Calculated properties

As measured, W2B (I4/mcm) at ambient pressure has a volume of 12.26 Å³/atom (diffraction). We ran DFT-PBEsol on W2B in I4/mcm, no. 140 (at 3 GPa) and found that its atomic volume is 12.0 Å³/atom.
When NiN4H6O4 in C2/m, no. 12 (at 2 GPa) is calculated with rev-vdW-DF2, the atomic volume is 8.3 Å³/atom.
When MgScAu4Zn2 in R-3m (R-3m order with 100% unlike pairs) is calculated with MACE-MPA-0 (machine-learned potential), the atomic volume is 17.4 Å³/atom.
When Ag2KPCl6 in R3, no. 146 (+1% biaxial strain in the (0001) plane) is calculated with DFT-PBEsol, the atomic volume is 27.0 Å³/atom.